| Crystal | Symmetry | Case | Theory | Result | experimental value |
|---|---|---|---|---|---|
| Mg3ZrCu8 | P3m1, trigonal | Co_Cu center (site 1 of 4), on 1 of 24 sublattice sites | HSE06 | mean density of states in a window of roughly ±0.4 eV centred on EF 0.361 states/eV per atom; DOS spin polarization near EF -0.63 %; net spin magnetic moment per cell 1.862 μB; largest local spin magnetic moment μ_spin 1.972 μB | - |
| La4Pt3Au | Pmm2, orthorhombic | neutral V_La center (next to 4 Au and 3 Pt), 32 atoms per supercell | HSE06 | mean density of states in a window of roughly ±0.4 eV centred on EF 0.641 states/eV per atom | - |
| BNbO4 | F-43m | - | HSE06 | V/N 18.1 Å^3/atom | BNbO4 (I41/amd): volume = 8.81 Å³/atom (diffraction) |
| GdBiO4 | P21/c, monoclinic | - | SevenNet-l3i5 (machine-learned potential) | lowest ω_opt(Γ) (< 0 if imaginary) 57.79 1/cm | - |